[MACE-MPA-0 (machine-learned potential)] MnCoPtNi (Pmmm): cell volume per atom = 12.9 Å³ per atom
[SevenNet-l3i5 (machine-learned potential)] Cu2 O3 Sr1 (Cmmm), under biaxial strain of -3% in the (001) plane, other dimensions fixed: total energy per atom referenced to zero strain = 31.18 meV atom⁻¹, average of the two in-plane principal stresses (tension taken as positive) = -13.19 GPa
[PBEsol] ScFe3Pt3P4 (Amm2), no spin: density of electronic states g(E) within roughly 0.4 eV on either side of the Fermi level = 0.581 states/eV per atom
[PBEsol] Au5 Ba1 (P6/mmm), +4.5% uniaxial deformation along [1-100]: cell volume per atom = 21.7 Å³ per atom; vs experimental value: unstrained Au5 Ba1 (P6/mmm): volume 21.23 Å³/atom (diffraction)
[GW (G₀W₀@PBE)] half-Heusler TiCoSb, +1.2% uniaxial deformation along [110]: calculated smallest valence-to-conduction band gap at the same k-point = 2.003 eV
[PBE+D3(BJ)] ZrTe2O8 (P-3m1) (remark: doubtful): hole eff. mass (directional harmonic avg.) = 3.649 m_e
[PBEsol] Al1 Co1 (P-3m1), constrained to the CoFe lattice: mean nearest-neighbor separation = 2.346 Å, average distance from the Al site to its 12 nearest neighbors = 2.469 Å
[LAK] Na1 Ni1 Se2 (C2/c): density of electronic states g(E) within roughly 0.2 eV on either side of the Fermi level = 0.594 states/eV per atom
[rSCAN] Al1 Ga1 P2 (P-4m2), -0.75% uniaxial deformation along [100]: total energy per atom referenced to zero strain = 0.570 meV atom⁻¹, uniaxial tensile stress (negative in compression) = -1.183 GPa
[PBE] Cd1 Mg1 Te3 Zn1 (P3m1), biaxially strained by +0.5% in the (0001) plane: strain perpendicular to the (0001) plane = -0.346 %
[r²SCAN] Si3 Ti1 V1 Zr1 (Amm2): cell length a = 3.645 Å, b = 3.733 Å, lattice parameter c = 13.68 Å, density = 4.894 g/cm^3, mean nearest-neighbor separation = 2.620 Å, shortest Zr–X distance (X in the first shell) = 2.767 Å
[SCAN] wurtzite ZnS (P6_3mc), biaxially strained by +0.75% in the (10-10) plane: m_e* = 0.19 m_e; vs experimental value: unstrained ZnS (P63mc): electron mass 0.28 m_e (experimental value quoted from Madelung's 1992 compilation)
[PBE] Se3 Te1 V1 W1, freestanding sheet, constrained to the WMoSe3Te lattice: total magnetic moment per atom = 0.14 μB per atom
[MACE-MPA-0 (machine-learned potential)] Al1 In1 O3 (R3), biaxially strained by -1.5% in the (0001) plane: cell volume per atom = 11.3 Å³ per atom
[HSEsol] In1 N2 Sc1 (R-3m), biaxially strained by -1.6% in the (0001) plane: calculated smallest valence-to-conduction band gap at the same k-point = 3.858 eV
[revTPSS] Cd1 Ge2 Mg1 P4 (I-4), under biaxial strain of +2.4% in the (001) plane, other dimensions fixed: hole eff. mass (directional harmonic avg.) = 0.235 m_e
[PET-OMAD-S (machine-learned potential)] Ca1 Cd2 Sb2 (P-3m1): lowest optical-branch frequency at the BZ center (negative for an imaginary mode) = 44.16 cm⁻¹
[PBEsol] CdZnO2 (P-4m2), +2.4% biaxial strain in the (001) plane: cell volume per atom = 14.0 Å³ per atom
[mBJ] Cd1 O2 Sn1 (P4mm): hole eff. mass (directional harmonic avg.) = 0.885 m_e
[r²SCAN] Nb2 O8 Ti1 V1 (Cmm2): E_form = -2.95 eV/atom
[HSE06] Al1 As2 Ga1 (Pmn2_1): calculated electronic band gap = 1.74 eV
[PET-MAD-S 1.6 (machine-learned potential)] B1 Ga6 Sb7 (R3m): Hill shear modulus = 33.27 GPa, isotropic Young's modulus in the Voigt–Reuss–Hill (VRH) scheme = 82.63 GPa, single-crystal elastic constant C11 = 100.0 GPa, single-crystal elastic constant C12 = 31.45 GPa, single-crystal elastic constant C13 = 25.02 GPa, single-crystal elastic constant C33 = 117.2 GPa
[TPSS] Al1 Lu1 O5 Zr1 (Amm2), pressure: 6 GPa: calculated electronic band gap = 3.87 eV
[r²SCAN+D3(BJ)] B6 Ca1 (Pm-3m), -1.5% uniaxial deformation along [001]: total energy per atom referenced to zero strain = 3.282 meV atom⁻¹, uniaxial tensile stress (negative in compression) = -6.989 GPa
[MACE-MPA-0 (machine-learned potential)] C4 Hf4 N1 Zr1 (R3m) (remark: without LO-TO splitting): maximum zone-center phonon frequency (no LO-TO splitting) = 668 cm⁻¹
[revPBE] WVN2 (P4/mmm), at 2.5 GPa: density of electronic states g(E) within roughly 0.2 eV on either side of the Fermi level = 0.711 states/eV per atom
[PBEsol] Al1 Cl1 O1, freestanding sheet: E_vac − E_CBM = 1.95 eV
[PBE] C2 Sc1 V1 (P6_3/mmc): cell volume per atom = 10.7 Å³ per atom
[PBEsol] rocksalt InN, constrained to the ScN lattice: Hill shear modulus = 145.1 GPa, isotropic Young's modulus in the Voigt–Reuss–Hill (VRH) scheme = 374.9 GPa, single-crystal elastic constant C11 = 508.8 GPa, single-crystal elastic constant C12 = 196.3 GPa, single-crystal elastic constant C44 = 138.0 GPa
[WC] Al4 Ba1 (I4/mmm): density of electronic states g(E) within roughly 0.2 eV on either side of the Fermi level = 0.286 states/eV per atom
[PBEsol] cubic BaZrO3 (Pm-3m), initial space group Amm2: lowest optical-branch frequency at the BZ center (negative for an imaginary mode) = 88.59 cm⁻¹, average electronic part of the relative permittivity = 4.934, zero-frequency electronic refractive index (directional average) = 2.221, double refraction (n_e − n_o) = 0.000; vs experimental value: electronic permittivity 4
[rev-vdW-DF2] MgZnTe2 (Amm2): density = 5.139 g/cm^3, mean nearest-neighbor separation = 2.801 Å, cell length a = 3.980 Å, b = 3.970 Å, lattice parameter c = 14.10 Å, average distance from the Mg site to its 3 nearest neighbors = 2.871 Å